Compound & Space group & Case & expt. & Theory & Theoretical band gap [eV] \\
\hline
tetragonal FFeO3Sr2 & P4/nmm & NM calculation & - & WC & 0.00 \\
tetragonal ordered Cd0.5Zn0.5O & P-4m2 & - & - & r²SCANh+SOC & 1.11 \\
tetragonal LuO4Ta & P-4m2 & 10 GPa & - & DFT (PBEsol) & 1.93 \\
trigonal Cd3Mg3SeTe5 & P3m1 & - & - & PBE0@PBE & 2.12 \\
orthorhombic ordered GeS0.5Se0.5 & Pmn21 & - & GeS0.5Se0.5 (alloy, Pnma): band gap 1.28 eV (optical absorption) & r²SCAN+rVV10 & 1.18 \\
orthorhombic ordered PbZr0.5Ti0.5O3 & Pmm2 & +1% equibiaxial strain in (001) & - & LDA+U & 2.30 \\
tetragonal CO2Ti2 & I-4m2 & in the unit cell of Ge2CO2 & - & LDA+U & 0.87 \\
In3Al4P3As4 & R3m & +1.6% uniaxial strain along [0001] & - & DFT (r2SCAN) & 1.23 \\